Computed values

GGA-PBEsol run on Ta4CoSi (I422) (remark: without LO-TO splitting) finished: maximum zone-center phonon frequency (no LO-TO splitting) = 429 cm-1
GGA-PBEsol run on ordered Ga0.4Al0.6N (Imm2), 20 GPa (remark: without LO-TO splitting) finished: maximum zone-center phonon frequency (no LO-TO splitting) = 846 cm-1
HSE run on LaPt3Zn2 (P6/mmm) (remark: without LO-TO splitting) finished: maximum zone-center phonon frequency (no LO-TO splitting) = 251 cm-1
HISS run on La3RuZn2 (P4/mmm), -1.6% biaxial strain in the (001) plane (remark: without LO-TO splitting) finished: maximum zone-center phonon frequency (no LO-TO splitting) = 145 cm-1
MACE-MPA-0 (machine-learned potential) run on Ca2ScNbO6 (Fm-3m) (remark: without LO-TO splitting) finished: maximum zone-center phonon frequency (no LO-TO splitting) = 862 cm-1
HSE run on KCl2 (I4/mmm), in the unit cell of RbCl2 (remark: without LO-TO splitting) finished: maximum zone-center phonon frequency (no LO-TO splitting) = 476 cm-1
GGA-PBEsol run on In2GaN3 (P-3m1), (0001)-plane biaxial strain: -1% (remark: without LO-TO splitting) finished: maximum zone-center phonon frequency (no LO-TO splitting) = 571 cm-1
PET-OMAD-S (machine-learned potential) run on D022 VNi3, (001)-plane biaxial strain: -0.75% (remark: without LO-TO splitting) finished: maximum zone-center phonon frequency (no LO-TO splitting) = 280 cm-1
GGA-PBEsol run on Ga5P2As3 (C2) (remark: without LO-TO splitting) finished: maximum zone-center phonon frequency (no LO-TO splitting) = 362 cm-1
MACE-MPA-0 (machine-learned potential) run on Mg3BN3 (magnesium boron nitride) (P4/mmm) (remark: without LO-TO splitting) finished: maximum zone-center phonon frequency (no LO-TO splitting) = 1762 cm-1
rVV10 run on hexagonal Sb2Te (P-3m1), -1.6% uniaxial strain along [1-100] (remark: without LO-TO splitting) finished: maximum zone-center phonon frequency (no LO-TO splitting) = 164 cm-1; vs expt.: Sb2Te (P-3m1): highest zone-centre phonon 162 cm⁻¹ (film, Raman at room temperature)
GGA-PBEsol run on AuZnIn2 (P63/mmc) (remark: without LO-TO splitting) finished: maximum zone-center phonon frequency (no LO-TO splitting) = 178 cm-1
MACE-MPA-0 (machine-learned potential) run on Hf3ZrN2S2 (P3m1) (remark: without LO-TO splitting) finished: maximum zone-center phonon frequency (no LO-TO splitting) = 421 cm-1
r²SCAN run on Pb3Sn2Se4Te (R3m), [0001]–[1-100] shear strain: +6.75% (remark: without LO-TO splitting) finished: maximum zone-center phonon frequency (no LO-TO splitting) = 164 cm-1
GGA-PBEsol run on CdCu2GeTeSe3 (Cm) (remark: without LO-TO splitting) finished: maximum zone-center phonon frequency (no LO-TO splitting) = 251 cm-1
r²SCAN run on BaMgSe2O6 (R-3) (remark: without LO-TO splitting) finished: maximum zone-center phonon frequency (no LO-TO splitting) = 815 cm-1
GGA-PBEsol run on BaInBO3F2 (P6_3/m) (remark: without LO-TO splitting) finished: maximum zone-center phonon frequency (no LO-TO splitting) = 1264 cm-1
PET-MAD-S 1.6 (machine-learned potential) run on LuScAl4S8 (C2/m) (remark: without LO-TO splitting) finished: maximum zone-center phonon frequency (no LO-TO splitting) = 377 cm-1
r2SCAN+D3(BJ)-ATM run on MgZn3STe3 (R3m), on the lattice of CdZn3STe3 (remark: without LO-TO splitting) finished: maximum zone-center phonon frequency (no LO-TO splitting) = 326 cm-1
r2SCAN+D3(BJ) run on SeOF2 (seleninyl fluoride) (P2_1/m) (remark: without LO-TO splitting) finished: maximum zone-center phonon frequency (no LO-TO splitting) = 1030 cm-1
GGA-PBEsol run on GaBAs2 (R3m), 2.5 GPa (remark: without LO-TO splitting) finished: maximum zone-center phonon frequency (no LO-TO splitting) = 654 cm-1
GGA-PBEsol run on hexagonal gallium nitride, (10-10)-plane biaxial strain: +2% (remark: without LO-TO splitting) finished: maximum zone-center phonon frequency (no LO-TO splitting) = 648 cm-1; vs expt.: unstrained GaN (P63mc): highest zone-centre phonon 692 cm⁻¹ (300 K, inelastic x-ray scattering)
r²SCAN run on Ge3SeTe2 (P3m1), (0001)-plane biaxial strain: +1.2% (remark: without LO-TO splitting) finished: maximum zone-center phonon frequency (no LO-TO splitting) = 188 cm-1
SevenNet-0 (machine-learned potential) run on GdNiAs (P6_3/mmc) (remark: without LO-TO splitting) finished: maximum zone-center phonon frequency (no LO-TO splitting) = 248 cm-1